DFT results

PBE+D3(BJ) predicts that ordered Mg0.5Cd0.5Cl2 [No. 10] (remark: without LO-TO splitting) has a highest-frequency Γ mode without LO–TO splitting of 300 1/cm.
When ZnV2O6 (C2) is measured, the volume is 11.07 Å³/atom (diffraction). LDA gives brannerite-type ZnV2O6 a V/N of 10 A^3/atom.